DFT results

At the r2SCAN+D4 level, Ti$_{2}$NTe$_{2}$ (I4/mmm) (remark: the magnetic order is undecided) shows a max. atomic moment of 0.27 Bohr magnetons, a μ$_{0M}$ of 0.08 T, a modulus of the electron spin polarization P(E$_{F}$) of 65 % and an energy by which FM order is favored over the best competing order of 1 meV per magnetic atom. At the DFT-HSE06 level, NdAsO$_{3}$ (P2$_{1}$/m) (remark: 4f levels left out) shows a calculated direct band gap of 3.90 eV and a calculated band gap in the presence of spin-orbit coupling of 3.89 eV. According to DFT-r2SCAN, ordered Mg$_{0.5}$Zn$_{0.5}$Br$_{2}$ (Cmcm) has a theoretical density of 4.14 g/cm³, an energy relative to the most stable decomposition products of 55 meV per atom and a crystal binding energy relative to isolated atoms of 2.74 eV per atom. According to DFT-r2SCAN, Zr$_{2}$Ti$_{2}$Nb$_{5}$Pb (P4/mmm) has a formation energy of -0.01 eV per atom. According to DFT-r2SCAN, Pt3Pb2S2 (R-3m) has a magnetization M of 0.00 μB per atom. At the DFT-HSE06 level, RaHfSe$_{3}$ (Pnma) shows a calculated direct band gap of 0.66 eV and a calculated band gap in the presence of spin-orbit coupling of 0.49 eV. According to DFT-r2SCAN, BAsO$_{3}$ (R3c) has a V/N of 13.8 Å3/atom. According to DFT-r2SCAN, TiV$_{2}$CN$_{2}$ (P6$_{3}$/mmc) has a magnetization M of 0.00 μB per atom. According to DFT-r2SCAN, LiY$_{2}$S$_{3}$(10$\bar{1}$) (C2/m) has a vacuum work function of 2.54 eV. At the DFT-r2SCAN level, Y$_{14}$Cu$_{2}$P$_{6}$S$_{7}$ (R$\bar{3}$m) shows a formation energy of -1.95 eV per atom. According to DFT-HSE06, Mg$_{3}$P$_{8}$Te$_{3}$ (P2$_{1}$/m) has a calculated E$_{g}$ of 1.46 eV. At the DFT-r2SCAN level, RbKAs (R$\bar{3}$m) shows a shear modulus of elasticity of 9 GPa and a Young modulus of 22 GPa. At the DFT-r2SCAN level, Sc$_{2}$MoB$_{5}$ (Cmcm) shows a bulk elastic modulus of 228 GPa. At the r2SCAN+rVV10 level, antiperovskite Ba$_{3}$SnO shows a V/N of 32.1 Å3/atom. In the lab, it shows a volume of 32.34 Å³/atom (diffraction). According to DFT-r2SCAN, beryllium silicate (Be$_{2}$SiO$_{4}$) (I$\bar{4}$2d) has a V/N of 8.1 Å3/atom. Experimentally, Be2SiO4 (R-3) has a volume of 8.75 Å³/atom (298 K, diffraction). At the DFT-r2SCAN level, ScHf3B2BiS (P3m1) shows a bulk elastic modulus of 122 GPa. According to r2SCAN+rVV10, Hg$_{2}$SnS$_{4}$ (I$\bar{4}$2m) has a formation energy of -0.30 eV per atom. At the r2SCAN+rVV10 level, Si4BC4P (R3m) shows a shear modulus of elasticity of 196 GPa and a Young modulus of 450 GPa. At the DFT-r2SCAN level, Mg$_{3}$In$_{2}$B$_{2}$ (R$\bar{3}$m) (spin-orbit: if heavy) shows a 300 K resistivity of 8-nm-wide square nanowires from r2SCAN, corrected for spin-orbit interaction where applicable of 16.6 micro-ohm cm. According to DFT-PBEsol, HfNiPtBe$_{3}$ (P2$_{1}$3) has a magnetization M of 0.00 μB per atom. According to DFT-r2SCAN, ZnAl$_{2}$SnN$_{4}$ (P$\bar{4}$2m) has a bulk elastic modulus of 183 GPa. At the DFT-r2SCAN level, Li2O2 (P-62m) shows a magnetization M of 0.00 μB per atom. At the DFT-r2SCAN level, Ru$_{3}$Rh (R$\bar{3}$m) shows a magnetization M of 0.00 μB per atom. At the DFT-r2SCAN level, Ta$_{2}$W$_{2}$FeB$_{4}$ (C2/m) shows a theoretical density of 14.22 g/cm³, an energy relative to the most stable decomposition products of 22 meV per atom, a crystal binding energy relative to isolated atoms of 7.39 eV per atom and a DOS at E$_{F}$ of 0.27 per eV per atom. According to Boltzmann equation in PET-MAD, on a structure that the potential relaxed and DFT didn't, Lu$_{2}$GeSiO$_{7}$ (Cm) (temperature: 300) has a coherence (tunnelling) conductivity normalised to total κ$_{L}$ at 300 K (BTE, MLIP force constants) of 6.59 %, a τ$_{4ph}$⁻¹/τ$_{tot}$⁻¹ for heat-carrying phonons at T = 300 K (machine-learned potential, Boltzmann equation) of 23.3 %, a phonon mean-free-path at a normalised accumulated thermal conductivity of 0.5 at 300 K (Peierls–Boltzmann equation, ML interatomic potential) of 32.5 nm, a κ$_{L}$ along a at 300 K (MLIP, BTE) of 3.80 W/m·K, a κ$_{L}$ along b at 300 K (BTE, MLIP) of 3.33 W/m·K and a κ$_{L}$,c(300 K) from MLIP + phonon BTE of 3.82 W/m·K. At the DFT-HSE06 level, α-dysprosium(III) sulfide (remark: 4f levels left out) shows a calculated direct band gap of 1.52 eV. In the lab, it shows a band gap of 1.77 eV (orthorhombic). According to DFT-HSE06, zirconia (ZrO$_{2}$) (Pca2$_{1}$) has a calculated direct band gap of 5.63 eV. In experiments on ZrO2 (monoclinic, P21/c), the smallest direct gap is 5.3 eV (electron energy loss spectroscopy). At the DFT-r2SCAN level, Zr$_{4}$Si$_{7}$(113) (P$\bar{4}$m2) shows a γ$_{surf}$ of 1.66 J/m^2. According to DFT-r2SCAN, Hf$_{4}$Ta$_{3}$Mo$_{4}$Os (P4/mmm) has a V/N of 17.7 Å3/atom. According to DFT-r2SCAN, NaTl2BiF6 (P21/c) has a V/N of 17.9 Å3/atom. According to Meep, on r2SCAN, Y$_{2}$Rh$_{3}$Cu (R$\bar{3}$m) (gap: HSE06) has a mask ΔBF between two pitches of 11.8 nm and an image contrast of the mask's dense lines of 92.5 %. At the r2SCAN+U level, CdZnMo$_{3}$O$_{8}$(10$\bar{1}$0) (P6$_{3}$mc) shows an IP of 4.87 eV.